{"compound": "Ta2CSe2", "space_group": "C2/m", "method": "BEEF-vdW", "calculated band gap [eV]": 0.00}
{"compound": "CsZnAs", "space_group": "C2/m", "system": "at 2 GPa", "method": "r²SCAN0", "calculated band gap [eV]": 2.70}
{"compound": "ScBiV2O8", "space_group": "I-4m2", "method": "HSE06 hybrid DFT", "calculated band gap [eV]": 3.45}
{"compound": "Mg3CdTe4", "space_group": "P-43m", "method": "DFT-LDA", "calculated band gap [eV]": 1.83, "expt.": "Mg3CdTe4 (alloy, F-43m): band gap = 2.8 eV (film)"}